Crystal; Symmetry; System; Method; Remark; Result; measured
VMoSb4; Cm; As substituting for Sb (next to 2 Mo, 3 Sb and 1 V), 1 in 24; HSE06; -; near-Fermi-level density of states (DOS, window half-width ≈ 0.4 eV) 0.313 states/eV per atom; -
Fr2AgInCl6; No. 225; point defect V_Fr^0, 40-atom cell; r²SCAN; doubtful; net spin magnetisation per cell 1 μB; -
A15 V3Pd; -; point defect Cd_Pd, 1 in 8; HISS; -; near-Fermi-level density of states (DOS, window half-width ≈ 0.4 eV) 0.639 states/eV per atom; -
scheelite scandium vanadate (001); -; 5.3 Å film; HISS; -; theoretical band gap 5.47 eV; bulk ScVO4 (I41/amd): optical gap = 3.49 eV (77 K, lowest band of the luminescence excitation spectrum)
Sn3ZnO4; No. 38; 2D slab, 3 layers; HSE06+D3; -; "mean distance to the closest neighbouring atom 2.092 angstrom; thickness between the outermost atoms 12.12 angstrom; average interlayer distance d 4.907 angstrom"; -
CoI3; C2/m; neutral I vacancy (site 1 of 2), 32-atom cell, I-rich; r²SCAN; doubtful: it includes the strain energy of another functional's geometry; formation energy 1.22 eV; -
RhSbS3; -; point defect Sn_Rh in a sheet, 1 in 8; r²SCAN; -; substitutional energy 0.72 eV; -
FeCo2B; No. 33; -; r²SCAN; -; formation energy -0.14 eV atom⁻¹; -
Sc8N5; R-3m; neutral Sc vacancy (site 1 of 4), 52-atom cell, Sc-rich; r²SCAN; -; formation energy 3.57 eV; -
FePdNi4 (110); No. 12; 12.8 Å film; HSEsol; -; net spin moment 1.17 μB/atom; -
In5GaNP4As; R3; -; PET-OMAD-S (machine-learned potential); -; "Hill shear modulus 32.43 GPa; Young's modulus (Voigt–Reuss–Hill average) 84.43 GPa; c11 119.0 GPa; c12 54.05 GPa; c13 40.18 GPa; c33 131.6 GPa"; -
BaCu8P4; No. 2; point defect Zn_Cu (11-fold site), 1 in 16; PBEsol; -; substitutional energy 0.15 eV; -